{"formula": "Bi1 O6 Sn2 Ta1", "sg": "Pmm2, orthorhombic", "xc": "rVV10", "lowest zone-center optical phonon frequency (negative if imaginary) [1/cm]": -165.1}
{"formula": "Ga3InO6", "sg": "Cm", "xc": "PBE", "remark": "doubtful: it includes the strain energy of another functional's geometry", "ΔEf [eV per atom]": -1.63}
{"formula": "C1 Hf1 N1 W1", "sg": "P3m1, trigonal", "case": "uniaxial strain ε = +1.5% along [0001]", "xc": "PBEsol", "average volume per atom [A^3/atom]": 11.1}
{"formula": "Cd1 F2", "case": "2D sheet, uniaxial strain εxx = +0.8%, x ∥ shortest lattice vector", "xc": "HSEsol", "valence band maximum below the vacuum level [eV]": 10.38}
{"formula": "Al10 Rh1 Ti5", "sg": "P4mm, tetragonal", "xc": "r2SCAN", "average volume per atom [A^3/atom]": 15.5}
{"formula": "Si1 Zr1", "sg": "Fm-3m, cubic", "measured": "Si1 Zr1 (Cmcm): volume = 17.49 Å³/atom (diffraction)", "xc": "PBEsol", "average volume per atom [A^3/atom]": 19.1}
{"formula": "hexagonal-diamond Ge", "sg": "P63/mmc", "case": "-1.5% uniaxial strain along [11-20]", "measured": "unstrained Ge (4-layer polytype, P63/mmc): highest zone-centre phonon = 299 cm⁻¹ (powder, Raman)", "xc": "PET-OMAD-S (machine-learned potential)", "remark": "without LO-TO splitting", "highest-frequency Γ mode without LO–TO splitting [1/cm]": 288}
{"formula": "zinc-blende GaAs", "sg": "F-43m", "measured": "band gap = 1.42 eV (sphalerite, 298 K)", "xc": "PBE", "theoretical band-gap energy [eV]": 0.15}
{"formula": "TiH", "sg": "P42/mmc", "case": "at 10 GPa", "xc": "MACE-MPA-0 (machine-learned potential)", "average volume per atom [A^3/atom]": 9.3}
{"formula": "rock salt ScBi", "xc": "RPBE", "density of states within about 0.2 eV of the Fermi energy [states/eV per atom]": 0.200, "mean Fermi speed [10⁵ m/s]": 5.851, "shear modulus (VRH average) [GPa]": 28.28, "isotropic Young's modulus in the Voigt–Reuss–Hill (VRH) scheme [GPa]": 72.12, "elastic stiffness coefficient c11 [GPa]": 117.6, "elastic stiffness coefficient c12 [GPa]": 21.44}
{"formula": "ordered Ge0.75Si1.25C", "sg": "Pm, monoclinic", "case": "biaxially strained by +2.4% in the (100) plane, cell otherwise fixed", "xc": "LDA", "theoretical band-gap energy [eV]": 0.00}
{"formula": "Ge1 S2", "sg": "P42/nmc, tetragonal", "case": "-1.5% (001) biaxial strain", "xc": "LDA", "strain-induced change in total energy [meV per atom]": 3.961, "⟨σ∥⟩ (tension positive) [GPa]": -2.078}
{"formula": "La2 Li1 Na1 O12 Sn4", "sg": "Pm, monoclinic", "xc": "PBEsol", "⟨d⟩ from the Sn site to its 6 NNs [angstrom]": 2.075}
{"formula": "Mn1 Ni6 O8", "sg": "R-3m, rhombohedral", "measured": "Mn1 Ni6 O8 (Fm-3m): volume = 9.60 Å³/atom (diffraction)", "xc": "MACE-MPA-0 (machine-learned potential)", "average volume per atom [A^3/atom]": 10.1}
{"formula": "Cs2SnBrClI4", "sg": "I4mm", "xc": "HSE03", "theoretical smallest direct gap [eV]": 1.106}
{"formula": "NbWSSe3", "sg": "P3m1", "case": "+1% biaxial strain in the (0001) plane", "xc": "r²SCAN+rVV10", "density of states within about 0.2 eV of the Fermi energy [states/eV per atom]": 0.481}
{"formula": "ordered PtSe0.25S1.75", "case": "2D sheet", "xc": "PBEsol", "remark": "doubtful", "E_vac − E_CBM [eV]": 4.67}
{"formula": "Ba2 O6 Sn1 Ti1", "sg": "P4/mmm, tetragonal", "case": "with the lattice vectors of Sr2TiSnO6", "xc": "HSEsol", "theoretical band-gap energy [eV]": 3.45}
{"formula": "Co2 Ir1 Pt1", "sg": "C2/m, monoclinic", "case": "biaxially strained by +2% in the (001) plane, cell otherwise fixed", "xc": "PBEsol", "remark": "doubtful", "strain-induced change in total energy [meV per atom]": 17.53}
{"formula": "S1 Se1 W1", "sg": "R3m, rhombohedral", "measured": "S1 Se1 W1 (alloy, P63/mmc): optical gap = 1.77 eV (1 layer, micro-photoluminescence peak)", "xc": "vdW-DF-C09", "theoretical smallest direct gap [eV]": 1.817}
{"formula": "hexagonal close-packed Ni", "xc": "PBEsol", "lowest zone-center optical phonon frequency (negative if imaginary) [1/cm]": 142.4}
{"formula": "Ag2 Ca1 Hf1 Sn4", "sg": "P4/mmm, tetragonal", "xc": "RPBE", "remark": "doubtful: it includes the strain energy of another functional's geometry", "ΔEf [eV per atom]": -0.16}
{"formula": "Cl6 Nb1 Rb1", "case": "2D sheet", "xc": "HSE06@PBE", "valence band maximum below the vacuum level [eV]": 8.57}
{"formula": "Nb2 O5", "sg": "P2/m, monoclinic", "measured": "band gap = 3.1 eV (monoclinic, powder, diffuse reflectance spectroscopy)", "xc": "HSE06@PBE", "theoretical band-gap energy [eV]": 3.56}
{"formula": "Cs2 O1 S3 Y2", "sg": "Pm, monoclinic", "xc": "PBE", "remark": "doubtful", "direction-averaged hole mass mh (harmonic mean) [mₑ]": 0.695}
{"formula": "Al12 Cu1 Ir3", "sg": "Pmm2, orthorhombic", "case": "at p = 5 GPa", "xc": "LDA", "density of states within about 0.4 eV of the Fermi energy [states/eV per atom]": 0.260}
{"formula": "Pt1 Se4 Ta1", "sg": "P2/m, monoclinic", "xc": "r²SCAN+D3(BJ)", "density [g/cc]": 8.439, "mean nearest-neighbour distance [angstrom]": 2.547, "unit cell dimension a [angstrom]": 5.956, "b lattice parameter [angstrom]": 3.643, "lattice parameter c [angstrom]": 6.275, "∠(a, c) of the conventional cell [deg]": 90.23}
{"formula": "NiPtCd2Al8", "sg": "P2/m", "xc": "PBEsol", "average volume per atom [A^3/atom]": 18.0}
{"formula": "ordered Mg0.5Cd0.5Ag", "sg": "Fm-3m, cubic", "xc": "PET-OMat-S (machine-learned potential)", "bulk elastic modulus [GPa]": 68}
{"formula": "zinc blende AgBr", "case": "+0.5% (001) biaxial strain", "measured": "unstrained AgBr (Fm-3m): volume = 24.04 Å³/atom (diffraction)", "xc": "r2SCAN", "average volume per atom [A^3/atom]": 30.4}
{"formula": "SrAu4CTe", "sg": "R3m", "xc": "AM05", "ΔEf [eV per atom]": 0.35}
{"formula": "Ge6 Si5 Sn1", "sg": "Cm, monoclinic", "case": "ε = +2.4% along [100], all other strain components zero", "xc": "HSE06@PBE", "theoretical band-gap energy [eV]": 0.68}